Computed values

Ca2Mg3Al in R-3m by PET-OMAD-S (machine-learned potential) → average volume per atom 25.6 Å^3/atom
trigonal ordered ZrS1.5Te0.5 in P3m1, trigonal, (0001)-plane biaxial strain: -1% by rVV10 → average volume per atom 24.7 Å^3/atom
AuAg3 in I4/mmm, -3% biaxial strain in the (001) plane by EAM (force field) → average volume per atom 16.6 Å^3/atom
monoclinic In2BiSbSe4 in P2/m, monoclinic by DFT (LDA) → average volume per atom 26.1 Å^3/atom
rhombohedral ordered ZnS0.75Te0.25 in R3m, rhombohedral by DFT-PBEsol → average volume per atom 21.2 Å^3/atom
orthorhombic ZrCuGaAl intermetallic in Pmmm, orthorhombic by HSE12s → average volume per atom 16.3 Å^3/atom
orthorhombic MnPd3O6 (manganese palladium oxide) in Cmmm, orthorhombic by DFT-r2SCAN → average volume per atom 11.1 Å^3/atom
monoclinic K2Y2Se3S in Cm, monoclinic by DFT-r2SCAN → average volume per atom 28.7 Å^3/atom
orthorhombic Hf2ZrN (hafnium zirconium nitride) in Cmmm, orthorhombic by rMS-RPBEl → average volume per atom 17.6 Å^3/atom
CaYCuAl in F-43m by DFT-HSE06 → average volume per atom 23.6 Å^3/atom
rhombohedral Sc2InAlN4 (scandium indium aluminum nitride) in R3m, rhombohedral by DFT-PBEsol → average volume per atom 10.8 Å^3/atom
SiGe5Sb8 in Cc by DFT-PBEsol → average volume per atom 30.0 Å^3/atom
orthorhombic Fr2LuAgI3Br3 in Fmm2, orthorhombic by r2SCAN+SOC → average volume per atom 39.5 Å^3/atom
tetragonal Rb2MoCl4Br2 in I4/mmm, tetragonal by DFT-PBEsol → average volume per atom 28.5 Å^3/atom
triclinic ZnPbSn2P3Sb in P1, triclinic, (100)-plane biaxial strain: +0.5% by DFT-PBEsol → average volume per atom 26.8 Å^3/atom
GeS2 in Fdd2, +0.8% uniaxial strain along [010] by DFT-r2SCAN → average volume per atom 28.1 Å^3/atom [experiment: unstrained GeS2 (Fdd2): volume 24.82 Å³/atom (diffraction)]
cubic Ba2LuPO6 in Fm-3m, cubic, (001)-plane biaxial strain: -0.8% by HISS+SOC → average volume per atom 12.3 Å^3/atom
triclinic Cd2Mg3ZnTe6 (cadmium magnesium zinc telluride) in P1, triclinic by DFT-r2SCAN → average volume per atom 33.3 Å^3/atom
LiScAgAl in F-43m by DFT-PBEsol → average volume per atom 16.5 Å^3/atom
Rh2ZnAl in Fm-3m, +2% uniaxial strain along [001] by DFT-PBEsol → average volume per atom 13.2 Å^3/atom
tetragonal Fe2B in I4/mcm by DFT-PBEsol → average volume per atom 8.6 Å^3/atom [experiment: volume 9.24 Å³/atom (diffraction)]
monoclinic Sc3AsS2Se4 in Cm, monoclinic by HSE06+D3(BJ) → average volume per atom 21.5 Å^3/atom
low quartz (SiO2) by PET-OMat-S+D3(BJ) (machine-learned potential) → average volume per atom 12.7 Å^3/atom [experiment: volume 12.55 Å³/atom (diffraction)]
BaHfAs2O8 in C2/m by MACE-MPA-0 (machine-learned potential) → average volume per atom 16.7 Å^3/atom
tetragonal CsPbBr3 (cesium lead bromide) in I4/mcm, tetragonal by DFT (LDA) → average volume per atom 36.9 Å^3/atom [experiment: CsPbBr3 (Pnma): volume 39.83 Å³/atom (diffraction)]
Al7As2Sb5 in R3m by DFT-HSE06 → average volume per atom 27.5 Å^3/atom
tetragonal SrAgSi3 (strontium silver silicide) in I4mm, tetragonal by DFT-r2SCAN → average volume per atom 19.7 Å^3/atom
orthorhombic Cs3TaS2Se2 in Fmm2, orthorhombic, (001)-plane biaxial strain: +1% by DFT-HSE06 → average volume per atom 40.7 Å^3/atom
GaAlNAs in P2221, -1% biaxial strain in the (010) plane by PET-OMat-S (machine-learned potential) → average volume per atom 16.4 Å^3/atom
monoclinic Co3Ag2Al intermetallic in C2/m, monoclinic by BEEF-vdW → average volume per atom 14.1 Å^3/atom
Ta5Fe in P4/mmm, -1.2% biaxial strain in the (100) plane by DFT-PBEsol → average volume per atom 16.2 Å^3/atom
tetragonal ZrIr2Zn intermetallic in P4/mmm, tetragonal, (110)-plane biaxial strain: -1.5% by DFT-HSE06 → average volume per atom 15.2 Å^3/atom